zircon-type YAsO4 (I41/amd): calculated and measured properties

Density
- calculated, r2SCAN+rVV10: 4.85 g/cm³
- calculated, DFT (PBE): 4.654 g/cm³
- calculated, DFT (r2SCAN): 4.81 g/cm³
- calculated, DFT (PBEsol): 4.815 g/cm³
- calculated, hybrid DFT (HSE06): 4.82 g/cm³
- expt.: 4.866 g/cm³ (chernovite, single crystal, calculated from X-ray cell)
- expt.: 4.85 g/cm³ (chernovite (zircon type))
- expt.: 4.87 g/cm³ (chernovite)

Volume
- calculated, B3LYP: 13.41 Å³/atom
- calculated, vdW-DF-cx: 13.07 Å³/atom
- calculated, LAK: 13.34 Å³/atom
- calculated, MACE-MPA-0+D3(BJ) (machine-learned potential): 13.46 Å³/atom
- calculated, PET-OMAD-S (machine-learned potential): 13.2 Å³/atom
- calculated, PBE0: 13.08 Å³/atom
- calculated, DFT (PBEsol): 13.09 Å³/atom
- calculated, HSE06+D3: 12.81 Å³/atom
- calculated, SCAN: 13.05 Å³/atom
- calculated, DFT (PBE): 13.51 Å³/atom
- calculated, DFT (r2SCAN): 13.11 Å³/atom
- calculated, vdW-DF3-opt2: 13.15 Å³/atom
- calculated, hybrid DFT (HSE06): 13.09 Å³/atom
- calculated, AFQMC on the volume (with the RPA's size correction and r2SCAN's curve): 13.03 Å³/atom
- expt.: 12.40 Å³/atom (diffraction)

Highest zone-center phonon (calculated without LO-TO splitting)
- calculated, PET-OMAD-S (machine-learned potential): 850.9 cm⁻¹
- calculated, DFT (PBEsol): 863 cm⁻¹
- calculated, DFT (r2SCAN): 887 cm⁻¹
- calculated, hybrid DFT (HSE06): 903 cm⁻¹
- calculated, DFT (PBE): 836 cm⁻¹
- expt.: 896 cm⁻¹ (Raman)